First-principles data

crystal & space group & expt. & method & result \\
\hline
LiAgO2 & P42/mmc & - & DFT-r2SCAN & ρ$_{calc}$ 5.25 g cm⁻³ \\
monoclinic Cd$_{3}$AsI$_{3}$ & Cm & - & DFT-HSE06 & computed bandgap 1.69 eV \\
rhombohedral CuAl & R3 & CuAl (C2/m): volume 14.03 Å³/atom (diffraction) & DFT-r2SCAN & atomic volume 13.3 Å3/atom \\
cubic AgAl$_{5}$S$_{8}$ & F-43m & - & DFT-PBEsol & formation energy -1.00 eV atom⁻¹ \\